Simulation summary

- ScTaO4 (space group Pc): r2SCAN formation energy from the elements -3.5 eV per atom
- HfPbH<sub>6</sub> (space group R-3m, No. 166): PET-OMat-S (machine-learned potential) (remark: without LO-TO splitting) highest-frequency Γ mode without LO–TO splitting 1091 cm⁻¹
- Ni (space group Fm-3m), spins alternating (111) planes: WC (remark: doubtful: it includes the strain energy of another functional's geometry) energy with respect to the ferromagnetically initialized state 57.21 meV per Ni atom
- CuMnO2 (space group C2/m), -1.5% uniaxial strain along [010]: PBEsol mean atomic volume 11 Å³ per atom; vs lab value: unstrained CuMnO2 (C2/m): volume = 11.38 Å³/atom (diffraction)